First-principles data

[hybrid DFT (HSE06)] PbAg2Se2 [I4/mmm]: V/N = 23.3 A^3/atom
[MS0] V2Pt3Zn [P4/mmm, no. 123]: V/N = 13.8 A^3/atom
[MACE-MPA-0 (machine-learned potential)] Ba2CuNiGe6 [Amm2]: V/N = 21.5 A^3/atom
[EDIP (force field)] 2H-silicon carbide, +0.8% strain applied along the [1-100] axis: V/N = 10.4 A^3/atom [observed: unstrained SiC (P63mc): volume 10.34 Å³/atom (diffraction)]